Calculated properties

Ga2ScInO6 [R3, no. 146] by r²SCAN => V/N 10.9 Å^3/atom
WMoAl10 [P312], Si substituting for Al (site 4 of 5), 1 in 40 by GGA-PBEsol => length of lattice vector a 4.873 angstrom, unit cell dimension c 8.809 angstrom, average bond length at the dopant site (12 nearest neighbors) 2.754 angstrom, per-atom volume change ΔV/V_0 -0.409 %
fcc palladium, Pd_i×, 27-atom cell, from the pure elements by GGA-PBEsol => defect formation energy 6.63 eV
beta-elemental tin [I4_1/amd, no. 141] by GGA-PBE => DOS within ~0.2 eV of E_F 0.467 states/eV per atom, mean Fermi velocity ⟨v_F⟩ 12.94 10⁵ m/s
zirconium monogermanide [Fm-3m, no. 225], (001) face, 16.2 Å film by GGA-PBE => DOS within ~0.2 eV of E_F 0.210 states/eV per atom
Mg2AlInP2O10 [P2_1, no. 4] by GGA-PBEsol => E_f -2.49 eV per atom
TiSnS4 [P-3m1, no. 164], V_Sn×, 24-atom cell, from the pure elements by optB86b-vdW (remark: doubtful: it includes the strain energy of another functional's geometry) => defect formation energy 3.25 eV
Sc2InAlN4 [C2/m], (010) surface, 4.8 Å film by PET-OMAD-S (machine-learned potential) => specific surface energy 2.43 J m-2
Pt3Pd3SiGe2 [P-6, no. 174] by GGA-PBEsol => calculated E_g 0.00 eV
alpha-calcium dihydride, (010) face, 3.5 Å film by LDA => VBM depth below vacuum 5.63 eV
Si2CO6 [C2, no. 5], B_C, 25% B by GGA-PBEsol => length of lattice vector a 7.646 angstrom, lattice constant b 4.859 angstrom, unit cell dimension c 5.095 angstrom, average bond length at the dopant site (4 nearest neighbors) 1.452 angstrom, per-atom volume change ΔV/V_0 1.873 %
YSc3In4Al4N12 [P3m1, no. 156] by SevenNet-0+D3(BJ) (machine-learned potential) => elastic stiffness c44 86.23 GPa, largest normal-mode wavenumber at the simulation cell's Brillouin-zone center 652.9 cm-1, energy relative to the composition-weighted average of ScInAlN3 and YInAlN3 in their P3m1 forms 8.428 meV atom⁻¹, VRH Poisson's ratio 0.311, speed of sound (longitudinal, polycrystalline) 6.878 km s⁻¹, S-wave velocity of the polycrystalline material 3.605 km s⁻¹
ZrTi2 [P6/mmm, no. 191] by r²SCAN => DOS within ~0.4 eV of E_F 0.973 states/eV per atom
tantalum monophosphide [I4_1md, no. 109] by r²SCAN => V/N 15.8 Å^3/atom
ordered Sn0.5Ge0.5 [P6_3mc, no. 186], (10-10) face, 11.1 Å film, hydrogen-capped by LDA => calculated lowest direct band-gap energy E_dir 0.493 eV
InAlPAs [P3m1, no. 156] by GGA-PBE => length of lattice vector a 4.108 angstrom, unit cell dimension c 6.807 angstrom, D_calc 4.134 g/cm^3, mean NN distance 2.500 angstrom, minimum distance between any two atoms 2.470 angstrom
ordered SnS0.8Se1.2 [P-3m1, no. 164] by PBEsol+D3 (remark: doubtful: it includes the strain energy of another functional's geometry) => E_f -0.43 eV per atom
PdNiGeSi [Pmm2], (110) surface, 9.3 Å film by GGA-PBEsol => calculated E_g 0.00 eV
TiSSe [P3m1, no. 156], sheet, 1 layer by optB88-vdW => DOS within ~0.2 eV of E_F 0.246 states/eV per atom
zinc-blende GaP [F-43m], (110) surface, 3.8 Å film by PBE+D3(BJ) => VBM depth below vacuum 5.58 eV [measured: ionisation energy = 5.95 eV ((110) face)]
fluorite cadmium difluoride, (110) face, 5.6 Å film by LDA => specific surface energy 0.78 J m-2
PtAsF [P3m1, no. 156] by rev-vdW-DF2 => V/N 16.7 Å^3/atom
WS2 [P63/mmc], neutral W vacancy, under -1.5% of biaxial strain in the (0001) plane, 24-atom cell by vdW-DF-cx (remark: doubtful) => M_tot per cell 0.354 μ_B, max. atomic spin moment m_s 0.038 μ_B
Si2CGe [P3m1, no. 156], (11-20) face, 6.9 Å film by GGA-PBE => VBM depth below vacuum 4.40 eV
SiGeN2O [P2_1, no. 4], (100) face, 14.5 Å film by GGA-PBE => mean NN distance 1.705 angstrom, film thickness (nucleus to nucleus) 13.04 angstrom, minimum distance between any two atoms 1.623 angstrom
GeSi2N4 [Imma, no. 74], O_N (next to 1 Ge and 3 Si), 1 in 16 by SevenNet-l3i5 (machine-learned potential) => substitution energy -1.29 eV
PdPtGe [P1] by r²SCAN => length of lattice vector a 3.630 angstrom, lattice constant b 6.577 angstrom, unit cell dimension c 6.607 angstrom
c-boron monoarsenide by PBE0@PBE => calculated E_g 2.47 eV [measured: band gap = 1.82 eV (cubic (zinc blende), single crystal, 300 K, UV-visible absorption)]
NiCu2Al [P2/m], under +3.6% of biaxial strain in the (010) plane (on the ordered crystal's own axes) by optB88-vdW => DOS within ~0.4 eV of E_F 0.433 states/eV per atom
hexagonal antiperovskite NaBa3N, (11-20) face, 8.3 Å film by GGA-PBEsol => mean NN distance 2.975 angstrom, film thickness (nucleus to nucleus) 7.825 angstrom, minimum distance between any two atoms 2.640 angstrom
WGeSi [I4mm, no. 107] by optB86b-vdW (remark: doubtful: it includes the strain energy of another functional's geometry) => E_f -0.10 eV per atom
Sc2In3Al2N7 [R3m, no. 160], O_N (site 2 of 7), 14.3% O by r²SCAN => length of lattice vector a 3.140 angstrom, unit cell dimension c 56.21 angstrom, per-atom volume change ΔV/V_0 3.141 %